Simulation summary

compound & space group & case & theory & remark & result & expt. \\
\hline
zircon erbium vanadate & - & - & revTPSS & - & unit-cell parameter a 7.098 Å; lattice constant c 6.241 Å & a = 7.103, c = 6.305 Å (zircon) \\
rutile ferrous fluoride & P4$_{2}$/mnm & - & r2SCAN+U & - & cell volume per atom 12.2 Å^3/atom & volume = 12.17 Å³/atom (diffraction) \\
corundum-type Mg4Ta2O9 & P-3c1 & - & LDA & the highest of several in any direction & long-wavelength LO phonon frequency ω$_{LO}$ 810 cm^-1 & - \\
scheelite-type BaMoO4 & I41/a & on the r2SCAN structure & r2SCAN with spin-orbit coupling & - & theoretical smallest direct gap 4.50 eV & band gap = 4.43 eV (Urbach fit of absorption edge) \\
hcp Zn & P63/mmc & - & revTPSS & - & unit-cell parameter a 2.638 Å; lattice constant c 4.584 Å & a = 2.67, c = 4.966 Å (hcp) \\
BiCu$_{3}$O$_{8}$Se$_{2}$Cl francisite & - & geometry from r2SCAN+U with rVV10 dispersion & HSE06 & on the structure from r²SCAN+U+rVV10, of the electrons alone, at long wavelengths & index of refraction (n) 2.00; birefringence 0.0876 & - \\
Co$_{3}$Lu & R$\bar{3}$m & - & revPBE & - & E$_{f}$ -0.20 eV/atom & - \\
galena (lead sulphide) & - & - & PBE+D3 & - & long-wavelength transverse optical (TO) phonon frequency 73.2 cm^-1 & zone-centre TO phonon = 66.9 cm⁻¹ \\
Ag3PO4 & P-43n & on the r2SCAN structure & r2SCAN0 & - & theoretical smallest direct gap 2.94 eV & - \\
InLa$_{4}$SbS$_{9}$ & P4$_{1}$2$_{1}$2 & - & HSE06+D3 & - & unit-cell parameter a 10.121 Å; lattice constant c 27.934 Å & a = 10.273, c = 28.312 Å (293 K, diffraction) \\
chromium difluoride (CrF$_{2}$) & P2$_{1}$/c & - & rVV10 & - & cell volume per atom 13.3 Å^3/atom & volume = 12.96 Å³/atom (diffraction) \\
fluorite-type CoSi2 & Fm-3m & - & rev-vdW-DF2 & - & cell volume per atom 12.7 Å^3/atom & volume = 12.87 Å³/atom (diffraction) \\